| compound | space group | system | method | remark | result | experimental value |
|---|---|---|---|---|---|---|
| IrCuAl3 | P3m1 | (11-20) surface, 8.4 Å film | SevenNet-l3i5 (machine-learned potential) | - | surface energy 1.37 J m⁻² | - |
| La<sub>5</sub>Sn<sub>3</sub> | P6<sub>3</sub>/mcm | - | LDA | - | density of electronic states g(E) within roughly 0.4 eV on either side of the Fermi level 1.028 states/eV per atom | - |
| ordered Mg<sub>0.375</sub>Zn<sub>0.625</sub>Te | Pmm2 | V<sub>Zn</sub>[0] center (site 1 of 3), cell size N<sub>atoms</sub> = 32 | PBE | doubtful | net μ<sub>spin</sub> per cell 0.431 μB; largest single-site spin moment (m<sub>max</sub>) 0.101 μB | - |
| Cd2Hg2SeTe3 | R3m | (11-20) surface, 9.3 Å film | PET-OMAD-S (machine-learned potential) | - | surface energy 0.19 J m⁻² | - |
| ClCsITl | P4mm | Se<sub>Cl</sub> center, x_Se = 12.5% | HSE06@PBE | - | computed largest eigenvalue gap in the neighborhood of the Fermi level 2.055 eV; computed HOMO-LUMO gap 0.846 eV; net μ<sub>spin</sub> per cell 1 μB; largest single-site spin moment (m<sub>max</sub>) 0.186 μB | - |
| rock salt OZn | Fm-3m | - | PBE+D4 | - | atomic volume 10.0 Å3/atom | OZn (P63mc): volume 11.90 Å³/atom (293 K, diffraction) |
| BCa<sub>3</sub>N<sub>3</sub> | P4/mmm | V<sub>N</sub>[0] center (5-fold site), 28-atom supercell, referenced to the pure elements | PBE | - | formation energy 3.97 eV | - |
| AlN<sub>4</sub>Sc<sub>2</sub>Y | Pmm2 | - | r2SCAN+rVV10 | doubtful: the cell and its end members may not have kept one structure | enthalpy of mixing ΔH<sub>mix</sub> from the Pmmm end members YSc<sub>3</sub>N<sub>4</sub> and YAl<sub>3</sub>N<sub>4</sub> 75.54 meV per atom | - |
| alpha-HgI<sub>2</sub> | P4<sub>2</sub>/nmc | - | MACE-MPA-0+D3(BJ) (machine-learned potential) | - | atomic volume 40.5 Å3/atom | volume 39.46 Å³/atom (diffraction) |
| Ga<sub>2</sub>InPSb<sub>2</sub> | P3m1 | (11-20) slab, film thickness 4.3 Å | PBE | - | IP 5.11 eV | - |
| ordered KMg<sub>0.5</sub>Zn<sub>0.5</sub>F<sub>3</sub> | Fm-3m | Tl<sub>Mg</sub> center, x_Tl = 25% | r2SCAN+D3(BJ) | - | net μ<sub>spin</sub> per cell 1 μB; largest single-site spin moment (m<sub>max</sub>) 0.199 μB | - |
| FeMnNi | P3m1 | - | PBEsol | - | θ<sub>D</sub>^el 605.3 K | - |